Calculated properties

r2SCAN run on ordered Mg0.5Hg0.5Te (I-42d) finished: pressure coefficient of the highest zone-center phonon frequency = 10.82 cm⁻¹ per GPa, mode Grüneisen parameter of the highest-frequency zone-center phonon = 1.64, dω/dP of the highest Raman-active mode = 10.82 cm⁻¹ per GPa, γ_min for Γ-point modes with ω > 50 cm⁻¹ = -1.08, bulk modulus B under hydrostatic conditions = 39 GPa, frequency of the highest optical mode at q = 0 neglecting LO–TO splitting = 255 cm⁻¹
PBEsol run on RbPO2F2 (Pnma) finished: pressure coefficient of the highest zone-center phonon frequency = 6.05 cm⁻¹ per GPa, mode Grüneisen parameter of the highest-frequency zone-center phonon = 0.06, dω/dP of the highest Raman-active mode = 6.05 cm⁻¹ per GPa, γ_min for Γ-point modes with ω > 50 cm⁻¹ = -0.05, bulk modulus B under hydrostatic conditions = 13 GPa, frequency of the highest optical mode at q = 0 neglecting LO–TO splitting = 1284 cm⁻¹
r2SCAN run on YGe3 (Cmcm) finished: pressure coefficient of the highest zone-center phonon frequency = 3.51 cm⁻¹ per GPa, mode Grüneisen parameter of the highest-frequency zone-center phonon = 1.10, dω/dP of the highest Raman-active mode = 3.51 cm⁻¹ per GPa, γ_min for Γ-point modes with ω > 50 cm⁻¹ = 0.86, bulk modulus B under hydrostatic conditions = 80 GPa
r2SCAN+rVV10 run on Zr5Ge2Sb2 (Cmcm) finished: pressure coefficient of the highest zone-center phonon frequency = 3.26 cm⁻¹ per GPa, mode Grüneisen parameter of the highest-frequency zone-center phonon = 1.46, dω/dP of the highest Raman-active mode = 3.39 cm⁻¹ per GPa, γ_min for Γ-point modes with ω > 50 cm⁻¹ = 0.87, bulk modulus B under hydrostatic conditions = 127 GPa, frequency of the highest optical mode at q = 0 neglecting LO–TO splitting = 284 cm⁻¹
r2SCAN+U run on Fe2GeO5 (Pnnm) finished: pressure coefficient of the highest zone-center phonon frequency = 4.71 cm⁻¹ per GPa, mode Grüneisen parameter of the highest-frequency zone-center phonon = 0.67, dω/dP of the highest Raman-active mode = 4.71 cm⁻¹ per GPa, γ_min for Γ-point modes with ω > 50 cm⁻¹ = -4.71, bulk modulus B under hydrostatic conditions = 127 GPa, frequency of the highest optical mode at q = 0 neglecting LO–TO splitting = 897 cm⁻¹
r2SCAN+rVV10 run on LaPd2GeSb (P4/nmm) finished: pressure coefficient of the highest zone-center phonon frequency = 4.29 cm⁻¹ per GPa, mode Grüneisen parameter of the highest-frequency zone-center phonon = 2.08, dω/dP of the highest Raman-active mode = 4.29 cm⁻¹ per GPa, γ_min for Γ-point modes with ω > 50 cm⁻¹ = 1.21, bulk modulus B under hydrostatic conditions = 111 GPa, frequency of the highest optical mode at q = 0 neglecting LO–TO splitting = 227 cm⁻¹
PBEsol run on LaNiSi2 (Cmcm) finished: pressure coefficient of the highest zone-center phonon frequency = 5.71 cm⁻¹ per GPa, mode Grüneisen parameter of the highest-frequency zone-center phonon = 1.81, dω/dP of the highest Raman-active mode = 5.71 cm⁻¹ per GPa, γ_min for Γ-point modes with ω > 50 cm⁻¹ = 0.93, bulk modulus B under hydrostatic conditions = 120 GPa, frequency of the highest optical mode at q = 0 neglecting LO–TO splitting = 378 cm⁻¹
r2SCAN run on LiH (Fm-3m) finished: pressure coefficient of the highest zone-center phonon frequency = 27.60 cm⁻¹ per GPa, mode Grüneisen parameter of the highest-frequency zone-center phonon = 1.65, γ_min for Γ-point modes with ω > 50 cm⁻¹ = 1.65, bulk modulus B under hydrostatic conditions = 36 GPa, frequency of the highest optical mode at q = 0 neglecting LO–TO splitting = 606 cm⁻¹; vs observed: highest zone-centre phonon 592 cm⁻¹ (zone-centre TO phonon)
r2SCAN run on IrGeAs (Pmn21) finished: pressure coefficient of the highest zone-center phonon frequency = 2.48 cm⁻¹ per GPa, mode Grüneisen parameter of the highest-frequency zone-center phonon = 1.35, dω/dP of the highest Raman-active mode = 2.48 cm⁻¹ per GPa, γ_min for Γ-point modes with ω > 50 cm⁻¹ = 0.28, bulk modulus B under hydrostatic conditions = 165 GPa, frequency of the highest optical mode at q = 0 neglecting LO–TO splitting = 301 cm⁻¹
r2SCAN run on Tc2Si (Pnma) finished: pressure coefficient of the highest zone-center phonon frequency = 2.63 cm⁻¹ per GPa, mode Grüneisen parameter of the highest-frequency zone-center phonon = 1.47, dω/dP of the highest Raman-active mode = 2.63 cm⁻¹ per GPa, γ_min for Γ-point modes with ω > 50 cm⁻¹ = -1.14, bulk modulus B under hydrostatic conditions = 238 GPa, frequency of the highest optical mode at q = 0 neglecting LO–TO splitting = 426 cm⁻¹
r2SCAN+U run on CuCr2O4 (I41/amd) finished: pressure coefficient of the highest zone-center phonon frequency = 4.86 cm⁻¹ per GPa, mode Grüneisen parameter of the highest-frequency zone-center phonon = 1.37, dω/dP of the highest Raman-active mode = 4.86 cm⁻¹ per GPa, γ_min for Γ-point modes with ω > 50 cm⁻¹ = -0.73, bulk modulus B under hydrostatic conditions = 181 GPa, frequency of the highest optical mode at q = 0 neglecting LO–TO splitting = 646 cm⁻¹
r2SCAN run on zircon-type ScVO4 (I41/amd) finished: pressure coefficient of the highest zone-center phonon frequency = 5.59 cm⁻¹ per GPa, mode Grüneisen parameter of the highest-frequency zone-center phonon = 0.98, dω/dP of the highest Raman-active mode = 5.59 cm⁻¹ per GPa, γ_min for Γ-point modes with ω > 50 cm⁻¹ = -7.77, bulk modulus B under hydrostatic conditions = 164 GPa, frequency of the highest optical mode at q = 0 neglecting LO–TO splitting = 938 cm⁻¹; vs observed: highest zone-centre phonon 914.2 cm⁻¹ (powder, Raman)